DFT results

## cadmium silicon phosphide in I4̄2d
hybrid DFT (HSE06) results
unit cell dimension a: 5.692 Å
lattice parameter c: 10.489 Å
experiment: a = 5.678, c = 10.423 Å (tetragonal)

## cubic disodium tungstate
DFT-PBE results
unit cell dimension a: 9.241 Å
experiment: a = 9.13 Å (298 K, time-of-flight neutron powder diffraction)

## NbTbBa₂O₆ in I4/m
HSE06+D3 results
unit cell dimension a: 5.904 Å
lattice parameter c: 8.436 Å
experiment: a = 5.984, c = 8.482 Å (diffraction)

## Na2Zn3(SeO3)4 in C2/c
hybrid DFT (HSE06) results
unit cell dimension a: 12.555 Å
b-axis lattice constant: 6.732 Å
lattice parameter c: 14.744 Å
lattice angle β: 89.91 deg

## α-tin in Fd3̄m
SCAN results
unit cell dimension a: 6.544 Å
experiment: a = 6.489 Å (α (gray tin, diamond cubic), 298 K)

## InRbS₂ in C2/c
hybrid DFT (HSE06) results
unit cell dimension a: 11.230 Å
b-axis lattice constant: 11.230 Å
lattice parameter c: 15.726 Å
lattice angle β: 100.32 deg
experiment: a = 11.065, b = 11.064, c = 15.58 Å (single crystal, 153 K, single-crystal X-ray diffraction, on the paper's own axes)

## NiSO₄·H₂O in C2/c
optB86b-vdW results
unit cell dimension a: 6.759 Å
b-axis lattice constant: 7.664 Å
lattice parameter c: 7.390 Å
lattice angle β: 117.21 deg
experiment: a = 6.829, b = 7.605, c = 7.463 Å (monoclinic kieserite type (alpha), single crystal, 293 K, C2/c setting, single-crystal XRD, on the paper's own axes)

## monoclinic cupric fluoride
r2SCAN+D4 results
unit cell dimension a: 3.319 Å
b-axis lattice constant: 4.514 Å
lattice parameter c: 5.295 Å
lattice angle β: 120.70 deg
experiment: a = 3.302, b = 4.56, c = 5.352 Å (295 K, powder X-ray diffraction, on the paper's own axes)

## potassium chloride
DFT-PBE results
unit cell dimension a: 6.378 Å
experiment: a = 6.285 Å (sylvine)

## AlB2-type magnesium diboride in P6/mmm
DFT-PBE results
unit cell dimension a: 3.075 Å
lattice parameter c: 3.523 Å
experiment: a = 3.086, c = 3.524 Å (hexagonal)

## CeSi in Pnma
vdW-DF-cx results
unit cell dimension a: 8.145 Å
b-axis lattice constant: 3.851 Å
lattice parameter c: 5.779 Å
experiment: a = 8.3, b = 3.955, c = 5.952 Å (diffraction, on the paper's own axes)

## K2Sn2S5 in C2/c
SCAN results
unit cell dimension a: 11.095 Å
b-axis lattice constant: 7.811 Å
lattice parameter c: 11.641 Å
lattice angle β: 108.25 deg

## empressite (AgTe)
rVV10 results
remark: it relaxed far from the starting structure
unit cell dimension a: 20.332 Å
b-axis lattice constant: 9.079 Å
lattice parameter c: 4.809 Å
experiment: a = 20.1, b = 8.882, c = 4.614 Å (diffraction, on the paper's own axes)

## hcp lutetium
HSEsol results
unit cell dimension a: 3.486 Å
lattice parameter c: 5.594 Å
experiment: a = 3.505, c = 5.549 Å (α, hP2, 298 K)

## L10 iron platinum
DFT (r2SCAN) results
unit cell dimension a: 2.732 Å
lattice parameter c: 3.726 Å
experiment: a = 2.719, c = 3.722 Å (CuAu type (L1_0), primitive tetragonal cell, c/a = 1.369)

## tetragonal strontium tungstate
RPBE results
unit cell dimension a: 5.571 Å
lattice parameter c: 12.424 Å
experiment: a = 5.4, c = 11.9 Å (tetragonal)